Computed values

We ran r2SCAN on Ba2NaSbO (space group P4/mmm, tetragonal) and found that its average volume per atom is 29 Å^3/atom.
We ran MS-PBEl on CrB-type TiB and found that its average volume per atom is 11 Å^3/atom. In the lab, TiB (Pnma) shows a volume of 10.67 Å³/atom (diffraction).
When Al2GaIn2N5 (space group I-4m2, tetragonal) is calculated with TM, the average volume per atom is 13 Å^3/atom.
When Ga3Sc2La (space group P4/mmm, tetragonal) (+1.6% biaxial strain parallel to (001)) is calculated with PET-OMAD-S (machine-learned potential), the average volume per atom is 21 Å^3/atom.